{"formula": "HgBeTe2", "sg": "I-42d", "xc": "strained cells' stresses (r²SCAN+rVV10)", "P-wave modulus (AMSET input) [GPa]": 85}
{"formula": "stoiberite (Cu5V2O10)", "case": "gap: own, wavelength: 193, period: 100, width: 30, height: 150", "xc": "Meep, on r²SCAN+U", "polarization contrast ratio of the wire grid at a wavelength of 193 nm [dB]": 16.3, "optical transmittance of the wire grid at a wavelength of 193 nm [%]": 28}
{"formula": "Ba3FeMoO7", "sg": "I4mm", "xc": "r²SCAN+U", "maximum on-site magnetic moment [Bohr magnetons]": 3.84, "Js [T]": 0.00, "min(E_non-FM) − EFM [meV per magnetic atom]": -158}
{"formula": "Ba3V4O13", "sg": "C2/c", "measured": "volume 16.68 Å³/atom (diffraction)", "xc": "PBEsol", "volume per atom [Å^3/atom]": 16.6}
{"formula": "TiWRe (010) surface", "sg": "Cmcm", "xc": "r2SCAN", "surface energy per unit area [J/m2]": 3.16}
{"formula": "KSbS2", "sg": "P21/c", "xc": "r²SCAN+rVV10", "static dielectric constant": 19.4}
{"formula": "MgCo2O4", "sg": "Fd-3m", "xc": "r²SCAN+U", "E_f [eV per atom]": -1.78}
{"formula": "TaMn3", "sg": "P3m1", "xc": "r2SCAN", "magnetic moment [Bohr magnetons per atom]": 0.00}
{"formula": "Ga2V3O8", "sg": "C2/c", "xc": "r²SCAN+U", "ρ [g/cm3]": 4.98, "energy above the convex hull of competing phases [meV/atom]": 27}
{"formula": "Al2GeTe", "sg": "I-42d", "xc": "r²SCAN+rVV10", "E_f [eV per atom]": -0.25}
{"formula": "KBaBi2O6 (101) surface", "sg": "I-42m", "xc": "r2SCAN", "surface energy per unit area [J/m2]": 0.86}
{"formula": "CdGaPS", "sg": "P3m1", "case": "temperature: 300", "xc": "r2SCAN", "lattice thermal conductivity along the most conductive direction at room temperature (BTE, r2SCAN) [W/m-K]": 21.24, "mean κ_lat at room temperature with no phonon–isotope scattering (r2SCAN phonon BTE) [W/m-K]": 21.20, "four-phonon (4ph) share of scattering among the phonons responsible for heat transport at room temperature from the Peierls–Boltzmann equation in r2SCAN [%]": 17.0, "phonon mean-free-path at a normalised accumulated thermal conductivity of 0.5 at room temperature (Peierls–Boltzmann equation, r²SCAN) [nm]": 171.1, "lattice thermal conductivity κa at room temperature from r2SCAN BTE calculations [W/m-K]": 21.24, "κph(300 K) parallel to b from the Peierls–Boltzmann equation at the r²SCAN level [W/m-K]": 21.24}
{"formula": "GdIrSi3", "sg": "I4mm", "xc": "Meep, on r²SCAN", "WGP ER (λ = 248 nm) [dB]": 28.7, "WGP transmission T (λ = 248 nm) [%]": 46}
{"formula": "ErSiO", "sg": "R-3m", "xc": "r²SCAN+rVV10", "shear modulus G [GPa]": 76, "tensile modulus [GPa]": 188}
{"formula": "Hg2Ge2AsP3", "sg": "C2", "xc": "HSE06", "calculated E_gap [eV]": 0.49}
{"formula": "Li2CN2", "sg": "I4/mmm", "xc": "DD-r²SCANH", "DD-r2SCANH minimum direct gap minus fundamental gap [eV]": 0.00}
{"formula": "In2SiTe", "sg": "I-42d", "xc": "r²SCAN+rVV10", "ρ [g/cm3]": 5.08, "energy above the convex hull of competing phases [meV/atom]": 81, "cohesive energy per atom [eV per atom]": 3.29}
{"formula": "Y3GePo2", "sg": "P-3m1", "xc": "r2SCAN", "volume per atom [Å^3/atom]": 29.9}
{"formula": "Na2HfSi2O7", "sg": "P-1", "measured": "volume 12.39 Å³/atom (293 K, diffraction)", "xc": "r2SCAN", "volume per atom [Å^3/atom]": 12.4}
{"formula": "C40 CrSi2", "measured": "density 4.978 g/cm³ (X-ray)", "xc": "PBEsol", "ρ [g/cm3]": 5.17, "energy above the convex hull of competing phases [meV/atom]": 13}
{"formula": "Cu3In2GaSe6", "sg": "C2", "xc": "r2SCAN", "K0 [GPa]": 64}
{"formula": "ScCu2Al", "sg": "Fm-3m", "xc": "G0W0 from r²SCAN", "τe at 2 eV (G₀W₀) [fs]": 11.2, "electron inelastic mean free path λ at 2 eV in the G0W0 approximation [nm]": 4.5, "electron inelastic mean free path λ at 5 eV in the G0W0 approximation [nm]": 0.9, "hot-hole lifetime at 2 eV (G0W0) [fs]": 6.2, "hole IMFP at 2 eV (G0W0) [nm]": 3.3}
{"formula": "CuIn2Se4", "sg": "I-4", "xc": "phonons alone in r²SCAN, at 300 K", "electron MFP at room temperature (r²SCAN, incl. SOC correction if any) [nm]": 4.3, "resistivity due to electron-phonon scattering at room temperature [micro-ohm cm]": 67.30}
{"formula": "AgInSnSe4", "sg": "I-4", "xc": "HSE06", "HSE06 conduction-band complexity factor": 0.9, "smallest principal electron effective mass (HSE06) [m0]": 0.15, "largest principal electron effective mass (HSE06) [m0]": 0.19, "minimum same-k energy spacing from the lowest conduction band to the next near the conduction band minimum in HSE06 [eV]": 1.67, "assured n-type complexity factor calculated with the HSE06 hybrid functional": 0.9, "assured m*_DOS,e (HSE06) [m0]": 0.15}
{"formula": "PtTeBr2 (001) surface", "sg": "P-1", "xc": "r²SCAN+rVV10", "ionization potential [eV]": 6.73}
{"formula": "La3CS2", "sg": "Fddd", "xc": "r2SCAN", "r2SCAN resistivity of a square wire of width 8 nm at room temperature, including any spin-orbit correction [micro-ohm cm]": 71.2, "electron mean free time in the Drude model at room temperature [fs]": 9.1, "r2SCAN Ziman electron-phonon resistivity at 77 K, SOC-corrected where applicable [micro-ohm cm]": 7.37, "r2SCAN plasma frequency [eV]": 3.20, "temperature coefficient of the phonon-limited resistivity at room temperature (r2SCAN, with any spin-orbit correction) [% per K]": 0.377, "maximum-to-minimum directional resistivity ratio from r2SCAN with any spin-orbit coupling correction": 1.33}
{"formula": "Sr5Ti2N6", "sg": "C2/c", "xc": "r²SCAN+rVV10", "magnetic moment [Bohr magnetons per atom]": 0.00}
{"formula": "Ca3Au2Bi2 (131) surface", "sg": "Cmmm", "xc": "PBEsol", "surface energy per unit area [J/m2]": 0.65}
{"formula": "Sc3Ga3Al", "sg": "Cmcm", "xc": "r2SCAN", "K0 [GPa]": 88}
{"formula": "ZnNi4O5", "sg": "C2/m", "case": "temperature: 300, grain: 1", "xc": "Boltzmann equation in r²SCAN+U", "remark": "without scattering by spins", "orientation-averaged phonon thermal conductivity at room temperature from r²SCAN+U Boltzmann transport calculations [W/m-K]": 19.39, "lattice thermal conductivity along the least conductive direction at room temperature (BTE, r2SCAN+U) [W/m-K]": 15.23, "lattice thermal conductivity anisotropy κ_max/κ_min at room temperature (r2SCAN+U, BTE)": 1.50, "mean phonon thermal conductivity κph at room temperature and 1 nm grain size from the Boltzmann transport equation with r2SCAN+U force constants [W/m-K]": 1.82}
{"formula": "epsilon-W2C", "xc": "r2SCAN", "⟨ε2^inter⟩ (λ = 800–2500 nm)": 48.1, "average 700–1350 nm optical absorption per particle volume for a small spherical nanoparticle in water [μm² per μm³]": 5.1, "average 400–700 nm optical absorption per particle volume for a small spherical nanoparticle in water [μm² per μm³]": 12.4}
{"formula": "Sc2NiAs (111) surface", "sg": "P21/m", "case": "non-spin-polarized", "xc": "PBEsol", "surface energy per unit area [J/m2]": 1.24}